MACE-MPA-0 (machine-learned potential) gives Ge2 Pb5 Si5 (P3m1) (under 2 GPa) a volume of 27 Å³/atom.

r²SCAN+D3(BJ)-ATM gives 2H-GaAs a volume of 22 Å³/atom. In the lab, GaAs (F-43m) shows a volume of 22.59 Å³/atom (diffraction).

optB88-vdW predicts that face-centered cubic Cu has a volume of 12 Å³/atom. In experiments on it, the volume is 11.81 Å³/atom (diffraction).

MACE-MPA-0 (machine-learned potential) gives As1 Ba1 Ca1 La1 O6 (F-43m) a volume of 15 Å³/atom.

GGA-PBE predicts that Ni2TeCS2 (P21) (-0.5% biaxial strain in the (001) plane) has a volume of 16 Å³/atom.

GGA-PBE predicts that Mg1 O2 Zn1 (R-3m) (-1.6% (0001) biaxial strain) has a volume of 10 Å³/atom.

GGA-PBE predicts that InGaO3 II (under uniaxial strain of +1.5% in the [0001] direction) has a volume of 12 Å³/atom. Experimentally, unstrained InGaO3 (P63/mmc) has a volume of 11.42 Å³/atom (diffraction).

rev-vdW-DF2 gives Al3 Rh1 (Pm-3m) (under uniaxial strain of -1% in the [111] direction) a volume of 14 Å³/atom.

PBE+U gives rutile TiO2 (P42/mnm) a volume of 11 Å³/atom. In experiments on it, the volume is 10.39 Å³/atom (300 K, diffraction).

GGA-PBE gives Mg1 Se2 Zn1 (R3m) a volume of 25 Å³/atom.

GGA-PBE gives Al2 Ga4 P3 Sb3 (P-4m2) (under uniaxial strain of +2.4% in the [110] direction) a volume of 25 Å³/atom.

SevenNet-0 (machine-learned potential) predicts that Hf1 O6 Pb2 Ti1 (P4/mmm) (under 1.5 GPa) has a volume of 13 Å³/atom.

PBE+D3 predicts that Al1 P2 Sb1 (R3m) has a volume of 26 Å³/atom.

GGA-PBE gives NiAs-type PtPb (-1% (10-10) biaxial strain) a volume of 23 Å³/atom. Measurements on unstrained PtPb (P63/mmc) find a volume of 21.49 Å³/atom (diffraction).

MACE-MPA-0 (machine-learned potential) predicts that Bi2 Cs1 Li1 O6 (R3) has a volume of 16 Å³/atom.

GGA-PBEsol gives matlockite PbFCl a volume of 20 Å³/atom. In experiments on it, the volume is 20.32 Å³/atom (diffraction).

CHGNet 0.3.0 (machine-learned potential) predicts that Co3 Fe2 Pt3 (P-4m2) (+0.8% (001) biaxial strain) has a volume of 13 Å³/atom.

GGA-PBE gives In1 N2 Sc1 (R-3m) (-2% (0001) biaxial strain) a volume of 12 Å³/atom.

GGA-PBE gives Ba1 O6 Sr1 Ti1 Zr1 (Pmm2) a volume of 14 Å³/atom.

GGA-PBE gives shandite-type Ni3Tl2S2 a volume of 18 Å³/atom.

GGA-PBE gives δ′-NbN (P63/mmc) (-0.8% biaxial strain in the (0001) plane) a volume of 11 Å³/atom. As measured, unstrained NbN (P63/mmc) has a volume of 10.55 Å³/atom (diffraction).

PET-MAD-S 1.6 (machine-learned potential) gives Ge1 O8 Si2 Sn1 (Cmm2) a volume of 9 Å³/atom.

SevenNet-0 (machine-learned potential) gives Ge1 Mn1 N2 (P3m1) (-1% (0001) biaxial strain) (remark: not the ground state) a volume of 12 Å³/atom.

SevenNet-0+D3(BJ) (machine-learned potential) predicts that Ba2 S3 (I4_1md) (under uniaxial strain of +3% in the [001] direction) has a volume of 29 Å³/atom.